DFT results

1. Hf3FeIr2 in P4/mmm, (001) in-plane biaxial strain of +2.4%: SOGGA volume 17 Å³ per atom
2. Nb5WCr4 in P4/mmm: PBEsol volume 15 Å³ per atom
3. Ba2Pb4HfO8 in I4/mmm: PBEsol volume 19 Å³ per atom
4. Pb2YNbO6 in C2/m: PET-OMat-S (machine-learned potential) volume 15 Å³ per atom
5. Co2Au6Ni in Fmmm: PET-OMat-S (machine-learned potential) volume 16 Å³ per atom
6. RbSrSb in P6_3/mmc: HSE06 volume 37 Å³ per atom
7. TaZn2 in Fd-3m: SevenNet-l3i5 (machine-learned potential) volume 15 Å³ per atom
8. TiAg6Al in Pmm2: PET-OMat-S (machine-learned potential) volume 17 Å³ per atom
9. CClN in I4mm, pressure: 3 GPa: SevenNet-0+D3(BJ) (machine-learned potential) volume 17 Å³ per atom [measured: CClN (Pmmn) at ambient pressure: volume 21.63 Å³/atom (diffraction)]
10. RbScGaF7 in Imma: PBEsol volume 13 Å³ per atom
11. Heusler NbCo2Al in Fm-3m, -0.5% strain applied along the [001] axis: PBEsol volume 13 Å³ per atom
12. SnPd2Cu in P4/mmm: r²SCAN volume 15 Å³ per atom